Calculated properties

Formula	Symmetry	Case	Functional	Remark	VBM depth below vacuum [eV]	lab value
trigonal MgCdSSe	No. 156	(11-20) surface plane, t_film = 12.5 Å	GGA-PBEsol	-	6.23	-
ZB GaAs	-	(110) surface plane, t_film = 4.0 Å	GGA-PBEsol	-	5.26	ionisation energy 5.56 eV ((110) face)
MoS2	-	two-dimensional crystal, in-plane strain ε_xx = ε_yy = -2.4%	HSE06	-	6.35	-
rhombohedral Mg2Pt3O8	No. 166	(0001) surface plane, t_film = 9.7 Å	GGA-PBEsol	-	7.06	-
α-Ga2O3	No. 167	(0001) surface plane, t_film = 4.5 Å	AM05	-	6.13	-
monoclinic GaAlO3	C2/m	(001) surface, 22.2 Å film	GGA-PBE	-	6.63	-
γ-GaSe	-	two-dimensional crystal, 1L	PBE0@PBE	-	6.62	GaSe (phase not stated): ionisation energy 5.4 eV
trigonal K2PtC2	No. 164	(11-20) surface plane, t_film = 7.8 Å	r²SCAN	-	2.63	-
monoclinic InNbP2Br2	No. 6	two-dimensional crystal, 2 monolayers	LDA	doubtful	6.01	-
WS2	-	neutral S-on-W antisite in a sheet, 36-atom cell	GGA-PBEsol	-	5.30	-
AlGaN2	P3m1	(11-20) surface, 9.5 Å film	GGA-PBE	-	5.80	-
rhombohedral RbO3Cl	No. 160	(11-20) surface plane, t_film = 6.1 Å	GGA-PBEsol	-	6.48	-
AlAs	-	(10-10)-oriented slab, around 14 Å in thickness	PBE+D3(BJ)	-	5.41	-
zinc blende SnC	-	(110) surface plane, H-capped slab of thickness 3.6 Å	GGA-PBE	-	5.02	-
zinc blende CdS	No. 216	(110) surface plane, t_film = 16.5 Å	PBE+D3(BJ)	-	6.00	CdS (phase not stated): ionisation energy 6.7 eV (single crystal, (110) face, 1x1 surface)
tetragonal GeO2	-	(001) surface plane, t_film = 5.8 Å	r²SCAN	-	8.51	-
orthorhombic CsPbBr3	No. 62	(010) surface plane, t_film = 6.7 Å	revPBE	-	5.71	CsPbBr3 (Pnma): ionisation energy 5.8 eV (film)
HgTe	F-43m	(110) surface, 9.4 Å film	HSEsol	-	5.48	HgTe (F-43m): ionisation energy 5.5 eV (photoelectric threshold)
4H-Ge	No. 194	(0001) surface plane, H-capped slab of thickness 6.6 Å	LDA	-	4.71	-
trigonal AlB2N3	No. 156	(11-20) surface plane, t_film = 8.2 Å	HSE06@PBE	-	6.22	-
ilmenite-type ZnGeO3	No. 148	(11-20) surface plane, t_film = 10.0 Å	r²SCAN+D3(BJ)	doubtful: the cells may differ in a second way, such as a distortion that only some of them made, so their differences needn't come from the stated change	7.52	-
SnO	Pmn21	sheet, 4 layers	r²SCAN+rVV10	-	5.23	SnO (P4/nmm): ionisation energy 4.65 eV (film, p-type, measured in air, photoelectron spectroscopy in air)
rhombohedral InGaN2	No. 160	(11-20) surface plane, t_film = 10.2 Å	PW91	-	5.20	-
monoclinic AlTaO4	No. 12	(110) surface plane, t_film = 10.9 Å	GGA-PBE	-	6.99	-
Ge4H	-	two-dimensional crystal, Cl substituted for the outermost H atoms	HSE06	-	6.30	-
Ga3Al2As5	Cm	(010) surface, 8.1 Å film	GGA-PBEsol	-	5.16	-
orthorhombic InCr3O4Cl4	No. 25	two-dimensional crystal, 2 monolayers	r²SCANh	doubtful	6.81	-
trigonal PbSiC2	No. 156	(11-20) surface plane, t_film = 5.1 Å	rSCAN	-	4.81	-
Ta2Rh2TeS7	-	two-dimensional crystal	GGA-PBE	doubtful	5.37	-
4H-SnS2	No. 186	two-dimensional crystal, 4 monolayers	HSE06+D3(BJ)	-	7.20	SnS2 (P-3m1): ionisation energy 6.44 eV (single crystal, 300 K, slight surface contamination, possible band bending, XPS)
InGa2N3	Cmc21	(100) surface, 14.9 Å film	HSE06@PBE	-	6.86	-
trigonal In3P2Sb	No. 156	(11-20) surface plane, t_film = 8.6 Å	HSE06	-	5.31	-